Calculated properties

Crystal  Space group  System  Method  Remark  Result  lab value
In<sub>4</sub>Ga<sub>4</sub>SbAs<sub>3</sub>Bi<sub>4</sub>  R3m, #160  -  PET-OMAD-S (machine-learned potential)  -  volume 31 Å³ per atom  -
GeSiS<sub>3</sub>O  P1, #1  -  r2SCAN  -  volume 21 Å³ per atom  -
Sc<sub>2</sub>TaNbN<sub>4</sub>  P-6m2, #187  -  PBE  -  bulk modulus 268 GPa  -
Pt<sub>2</sub>Ni<sub>3</sub>  C2/m, #12  (001) slab, film thickness 12.6 Å  PBE  -  surface energy 2.1 J/m²  -
ordered Cd<sub>0.5</sub>Hg<sub>0.5</sub>S  P3m1, #156  (11-20) slab, film thickness 6.3 Å  LDA  -  theoretical band gap 1.8 eV  -
Nb4AsP3  Pmm2  Zr substituting for Nb (site 3 of 4), under -2% of biaxial strain in the (001) plane ({001} on the underlying tetragonal axes), 25% Zr  PBEsol  -  lattice constant a 3.271 Å; lattice constant b 3.290 Å; lattice constant c 11.99 Å; mean distance from the doped site to its 6 nearest neighbours 2.621 Å; change in volume per atom 3.324 %  -
CoFe  Pm-3m, #221  (110) slab, film thickness 7.9 Å  PBE  -  density of states within about 0.2 eV of the Fermi level 0.658 states/eV per atom; spin polarisation near the Fermi level -54.11 %; largest spin moment on one atom 2.846 μB  -
ordered In<sub>0.5</sub>Ga<sub>0.5</sub>Sb  C2, #5  -  PBEsol  -  lattice constant a 6.313 Å; lattice constant b 6.286 Å; lattice constant c 6.356 Å; density 5.636 g/cm³; mean distance to the nearest neighbour 2.706 Å; mean distance from Ga to its 4 nearest neighbours 2.674 Å  -
delta-TiN  -  -  PBEsol  -  volume 9 Å³ per atom  volume = 9.49 Å³/atom (diffraction)
SrCd<sub>2</sub>Sb<sub>2</sub>  P-3m1, #164  -  PBEsol  -  lattice constant a 4.706 Å; lattice constant c 7.737 Å; density 6.222 g/cm³; mean distance to the nearest neighbour 2.960 Å; shortest distance between two atoms 2.868 Å  a = 4.709, c = 7.822 Å (diffraction)
Mo2C  Pbcn  (001) surface, 10.4 Å film  PET-OMat-S (machine-learned potential)  -  surface energy 2.9 J/m²  -
ordered Mg<sub>0.5</sub>Cd<sub>0.5</sub>S  P3m1, #156  (11-20) slab, film thickness 4.1 Å  HSE06  -  ionization potential 7.1 eV  -
Na<sub>2</sub>MoO<sub>4</sub>  I4<sub>1</sub>/amd, #141  vanadium atom occupying a Mo lattice site, substituted fraction x = 1/4  PBE  -  theoretical widest gap near the Fermi level 3.780 eV; theoretical gap between filled and empty levels 0.000 eV  undoped Na2MoO4 (Fd-3m): optical gap = 4.57 eV (absorption edge from [F(R)hv]^2 plot, UV-Vis diffuse reflectance)
ordered Sc<sub>0.5</sub>Al<sub>0.5</sub>N  P4/mmm, #123  (110) slab, film thickness 6.5 Å  PBE  -  theoretical smallest direct gap 1.190 eV  -
ZrTa<sub>2</sub>C<sub>3</sub>  P-3m1, #164  (10-10) slab, film thickness 11.1 Å  WC  -  work function 4.5 eV  -
LiCrRu<sub>2</sub>  Fm-3m, #225  (110) slab, film thickness 4.1 Å  PBE  doubtful  density of states within about 0.2 eV of the Fermi level 1.196 states/eV per atom  -